First-principles data

Nb2RuTe4 (C2/m) | r2SCAN meta-GGA | minimum interatomic distance 2.652 angstrom
CdSiP2 (I-42d) | vdW-DF-cx | calculated energy band gap 1.31 eV; vs measured: band gap 2.34 eV (chalcopyrite, single crystal, 300 K, optical absorption edge)